| compound | symmetry | experiment | theory | volume [Å³ per atom] |
|---|---|---|---|---|
| ZrTi3Si4 | P21/m, #11 | - | DFT-PBEsol | 15.2 |
| SiO2 | Pccn | SiO2 (P3221): volume 12.55 Å³/atom (diffraction) | non-SCC DFTB (tight binding) | 13.1 |